Calculated properties

Gd substituting for Ti in cubic SrTiO3 [Pm-3m] (25% Gd) was studied in TASK, where its net μ_spin per cell equals 6 μB and its max. atomic spin moment ms equals 6.591 μB. Within DD-r²SCANH, Tl2Cu2ZrS4 [P-1] is found to have a calculated largest spacing between adjacent energy levels near the Fermi level of 0.974 eV and a calculated ε(lowest unoccupied) − ε(highest occupied) of 0.974 eV. Se substituting for Li in ferroelectric LiNbO3 [R3c] (1 in 8) was studied in DFT (PBEsol), where its calculated largest spacing between adjacent energy levels near the Fermi level equals 1.323 eV and its calculated ε(lowest unoccupied) − ε(highest occupied) equals 0.000 eV. Measurements on undoped LiNbO3 (R3c) find a band gap of 4.0 eV (approximate value). Within DFT (r2SCAN), ordered InAs₀.₂₅Sb₀.₇₅ [I4̄2m, tetragonal] is found to have a length of lattice vector a of 6.449 Å, a lattice parameter c of 12.88 Å, a theoretical density of 5.577 g cm⁻³, a nearest-neighbor distance averaged over all atoms of 2.733 Å and a mean bond length at the In site for 4-fold coordination of 2.793 Å. A (110) slab of zircon VScO₄ (film 12.0 angstroms in thickness) was studied in HISS, where its calculated band gap Eg equals 4.79 eV. Measurements on bulk VScO4 (I41/amd) find an optical gap of 3.49 eV (77 K, lowest band of the luminescence excitation spectrum). Within DFT (PBEsol), Hf replacing Al (Hf_Al) in B8 AlAs (on 1 of 18 sublattice sites) is found to have a ΔE_sub of -1.18 eV. Within DFT (r2SCAN), Ga replacing Ge (Ga_Ge) (9-fold site) in Pd₆BaGe₄ [P6̄m2, hexagonal] (on 1 of 12 sublattice sites) is found to have a density of states N(E) averaged over approximately EF ± 0.4 eV of 0.394 states/eV per atom. Within DFT (PBEsol), MnMg₄STe₄ [I4̄, tetragonal] (remark: doubtful) is found to have a me* of 1.80 m_0. Within PET-OMat-S (machine-learned potential), Ga₅PtRh₄ [P4/mmm, tetragonal] is found to have an E_f of -0.62 eV atom⁻¹. Within DFT (r2SCAN), a (101̄1) slab of VScO₃ [R3̄, rhombohedral] (film 8.5 angstroms in thickness) is found to have a magnetic moment per atom of 0.40 μ_B/atom. Within DFT (PBEsol), Nb₃HfCN₂ [C2, monoclinic] is found to have a density of states N(E) averaged over approximately EF ± 0.4 eV of 0.403 states/eV per atom. A neutral vacancy on the Ge sublattice (V_Ge) (site 2 of 5) in Sn₃Si₃CGe₅ [Cm, monoclinic] (simulation box of 36 atoms) was studied in DFT (r2SCAN), where its average outward movement of the atoms coordinating the defect site equals -0.066 Å and its largest atomic shift in the host crystal equals 0.451 Å. Within DFT (r2SCAN), a (110) slab of AlMo [Fd3̄m, cubic] (film 6.5 angstroms in thickness) is found to have an E_surf of 2.25 J/m^2. Within PBEsol+SOC, the (100) surface of CsGaBr4 [Pnma] (12.2 Å film) is found to have an electron affinity (EA) of 3.36 eV. A sheet of NbSiSe [P4/nmm] (1 layer) was studied in HISS+SOC (remark: doubtful), where its vacuum work function equals 4.67 eV. Within hybrid DFT (HSE06), RbSnCl3 [P21/m] is found to have a calculated Eg (direct) of 3.904 eV.